DFT results

With DFT (r2SCAN), we obtain for Hf1 Si1 V1 [Pnma] a V/N of 16 Å³/atom.
With DFT (r2SCAN), we obtain for Ag3 Li1 S1 Se1 [P6̄m2] a V/N of 22 Å³/atom.
With DFT (PBE), we obtain for AgBa2ReO6 [Fm-3m] a V/N of 15 Å³/atom.
Calculations on CsKNiAs2 [Cmcm] with DFT (r2SCAN) yield a V/N of 29 Å³/atom.
Calculations on γ-MoC [P6̄m2] with DFT (r2SCAN) yield a V/N of 10 Å³/atom.
Calculations on Ca1 Cd2 P2 [P3̄m1] with DFT (PBEsol) yield a V/N of 22 Å³/atom. In experiments on it, the volume is 22.28 Å³/atom (diffraction).
With r2SCAN+U, we obtain for F2 Mn9 O8 [Amm2] a V/N of 13 Å³/atom.
With DFT (r2SCAN), we obtain for KMn4AsS3 [Cmmm] a V/N of 22 Å³/atom.
With DFT (r2SCAN), we obtain for Mn1 Na3 P3 Sn1 [P4̄m2] a V/N of 21 Å³/atom.
Calculations on Cs2 Ir1 Ni1 O6 [P3̄m1] with DFT (r2SCAN) yield a V/N of 18 Å³/atom.
With r2SCAN+rVV10, we obtain for Mn2 Se4 Si1 [Pnma] a V/N of 23 Å³/atom.
With r2SCAN+rVV10, we obtain for Ag1 F4 V1 [I4₁md] a V/N of 14 Å³/atom.